[PBEsol] Cs₂AgCl [Cmcm], (001) facet, 19.5 Å slab: γ_surf = 0.19 J/m2
[optB88-vdW] SrPd₂Ge₂ [I4/mmm], (100) facet, 4.4 Å slab: DOS near E_F (about ±0.2 eV) = 0.699 states/eV per atom
[PET-OMAD-S (machine-learned potential)] Pd₁₂In₃Sn [P4/mmm], In-site Hg (site 1 of 2), substituted fraction x = 1/6: substitutional energy = 1.21 eV
[HSE06] alpha-GaN, Ga-site Co, substituted fraction x = 1/18 (remark: doubtful): calculated largest eigenvalue gap in the neighborhood of the Fermi level = 1.388 eV [experiment: undoped GaN (wurtzite, P63mc): band gap = 3.51 eV (2 K)]